CsTeF₆ in R3̄m, No. 166 was studied in DFT-r2SCAN, where its net magnetic moment μ equals 0.00 μ_B/atom.
Within DFT-r2SCAN, GdAuIn in P6̄2m, No. 189 is found to have a net magnetic moment μ of 0.00 μ_B/atom.
Y5AlSi2 in I4/mcm was studied in DFT-r2SCAN, where its net magnetic moment μ equals 0.00 μ_B/atom.
Within DFT-r2SCAN, Ca₄TaN₄ in P1̄, No. 2 is found to have a net magnetic moment μ of 0.00 μ_B/atom.
Within DFT-r2SCAN, Li2V2SeS3 in P3m1 is found to have a net magnetic moment μ of 0.00 μ_B/atom.
Ba₂Mg₃Zn₂ in C2/m, No. 12 was studied in DFT-r2SCAN, where its net magnetic moment μ equals 0.02 μ_B/atom.
Within DFT-r2SCAN, Mn₂N in Cmcm, No. 63 is found to have a net magnetic moment μ of 0.00 μ_B/atom.
Within r2SCAN+rVV10, Y3InS in Pnma is found to have a net magnetic moment μ of 0.00 μ_B/atom.
Within DFT-r2SCAN, Cu₃ZnF₈ in P1, No. 1 is found to have a net magnetic moment μ of 0.00 μ_B/atom.
La₃PdGe₃ in Imm2, No. 44 was studied in DFT-r2SCAN, where its net magnetic moment μ equals 0.00 μ_B/atom.
Ba₆GeP₂ in C2/m, No. 12 was studied in r2SCAN+rVV10, where its net magnetic moment μ equals 0.00 μ_B/atom.
LaYC in C2/m, No. 12 was studied in r2SCAN+rVV10, where its net magnetic moment μ equals 0.05 μ_B/atom.
Within DFT-r2SCAN, CsCr₄VSe₈ in P1̄, No. 2 is found to have a net magnetic moment μ of 1.00 μ_B/atom.
Within DFT-r2SCAN, MnAl3 in Pnma is found to have a net magnetic moment μ of 0.69 μ_B/atom.
Within r2SCAN+U, K2AgCoF6 in C2/m is found to have a net magnetic moment μ of 0.00 μ_B/atom.
Within PBE0, delafossite CuFeO₂ in R3̄m, No. 166 (remark: in its own antiferromagnetic order) is found to have a net magnetic moment μ of 0.00 μ_B/atom. When it is measured, the saturation moment per atom is 1.25 μB (delafossite, rhombohedral, powder, in a saturating field, 8 K, pulsed-field magnetization).
Within DFT-r2SCAN, YbMgNi₄ in F4̄3m, No. 216 is found to have a net magnetic moment μ of 0.25 μ_B/atom.
Rh2NiSn in Fm-3m was studied in DFT-r2SCAN, where its net magnetic moment μ equals 0.00 μ_B/atom. When it is measured, the saturation moment per atom is 0.15 μB (L2_1 Heusler, 4.2 K, in 66 kOe field).
Within MS2, A15 Nb₃Sn in Pm3̄n, No. 223 is found to have a net magnetic moment μ of 0.00 μ_B/atom.
Within DFT-r2SCAN, Cu₃Ti₃NbO₁₂ in R3̄, No. 148 is found to have a net magnetic moment μ of 0.00 μ_B/atom.
Within DFT-r2SCAN, VFeSb in P3̄m1, No. 164 is found to have a net magnetic moment μ of 0.32 μ_B/atom.
Within DFT-r2SCAN, LaY₂Mg₂ in Cmcm, No. 63 is found to have a net magnetic moment μ of 0.00 μ_B/atom.
Mn2FeO4 in C2/c was studied in r2SCAN+U, where its net magnetic moment μ equals 0.57 μ_B/atom. When Mn2FeO4 (spinel) is measured, the saturation moment per atom is 0.221 μB.
Ti8C5 in R-3m was studied in DFT-r2SCAN, where its net magnetic moment μ equals 0.00 μ_B/atom.